Q: What does DFT-HSE06 give for WNi3 in I4/mmm?
A: The enthalpy of formation is 0.1 eV per atom.

Q: What does DFT-r2SCAN give for LiS in P-6m2?
A: The volume is 17 Å^3/atom.

Q: What does AM05 give for CaNi<sub>3</sub>ZnAl in P2/m (under uniaxial strain of -1.5% in the [100] direction)?
A: The average DOS within approximately ±0.2 eV of the Fermi level is 0.560 states/eV per atom, the E(ε) − E(0) is 1.483 meV/atom and the longitudinal stress in uniaxial tension (+) or compression (−) is -2.195 GPa.

Task: estimate the DFT-r2SCAN result for Fe<sub>6</sub>Co<sub>4</sub>NiPd in C2/m (remark: doubtful: it relaxed to a cell whose proportions differ from the given one's by over 8%).
Answer: net magnetization 2.2 μ_B/atom

Task: estimate the r2SCAN+D3(BJ) result for ScBrI<sub>2</sub> in P2<sub>1</sub>/m.
Answer: static ε<sub>r</sub> 8

Q: What does DFT-r2SCAN give for PoGa<sub>2</sub>Te<sub>4</sub> in I4/m?
A: The enthalpy of formation is -0.3 eV per atom.

Task: estimate the DFT-PBEsol result for Ta<sub>3</sub>W<sub>2</sub> in I4/mmm (fixed Ta<sub>3</sub>Nb<sub>2</sub> cell).
Answer: out-of-plane (c-axis) ρλ product 9.078 10⁻¹⁶ Ω m²

Task: estimate the DFT-r2SCAN result for KNa<sub>2</sub>ZnH<sub>5</sub> in Immm (-0.5% biaxial strain parallel to (001)).
Answer: unit-cell parameter a 3.632 Å, b 5.751 Å, c-axis lattice parameter 11.01 Å, crystal density 2.246 g/cm3, mean distance to the closest neighbouring atom 2.070 Å and d<sub>min</sub>(K–first shell) 2.771 Å

Q: What does DFT-PBEsol give for Y<sub>2</sub>NiMg in P4/mmm (fixed Y<sub>2</sub>NiZn cell)?
A: The calculated bandgap energy is 0.0 eV.

Task: estimate the DFT-HSE06 result for TlTeH in P-1 (under biaxial strain of +1.6% in the (100) plane, other dimensions fixed).
Answer: calculated bandgap energy 0.5 eV

Task: estimate the DFT-r2SCAN result for Li<sub>2</sub>PtO<sub>3</sub> in C2/m (under uniaxial strain of +2.25% in the [100] direction).
Answer: E(ε) − E(0) 2.542 meV/atom and longitudinal stress in uniaxial tension (+) or compression (−) 3.892 GPa

Q: What does PET-OMAD-S (machine-learned potential) give for Sr2MgPbTe4 in P2/m, monoclinic?
A: The incompressibility is 37 GPa.

Task: estimate the DFT-r2SCAN result for ordered ZrGe<sub>0.25</sub>Sn<sub>0.75</sub> in P-43m.
Answer: enthalpy of formation 0.4 eV per atom

Q: What does DFT-HSE06 give for KSc<sub>2</sub>BiO<sub>6</sub> in R3 (8 GPa)?
A: The calculated E<sub>g</sub>^dir is 3.248 eV.

Q: What does DFT-PBEsol give for LaRh<sub>2</sub>Cu<sub>4</sub> in I4/mmm (remark: without LO-TO splitting)?
A: The ω<sub>max</sub>(Γ) is 271 cm⁻¹.

Task: estimate the GW (G₀W₀@r2SCAN) result for PbO in Pmn2<sub>1</sub> (fixed SnO cell).
Answer: calculated E<sub>g</sub>^dir 2.811 eV
Experiment gives unstrained PbO (P4/nmm) a smallest direct gap of 2.84 eV (300 K, optical absorption).